DFT results

crystal	space group	experimental value	functional	result
Ruddlesden–Popper KLaTiO4	-	volume = 14.20 Å³/atom (298 K, diffraction)	r2SCAN	average volume per atom 14.2 Å3/atom
MoGe	P213	-	r²SCAN+rVV10	elastic shear modulus 118 GPa; tensile modulus 297 GPa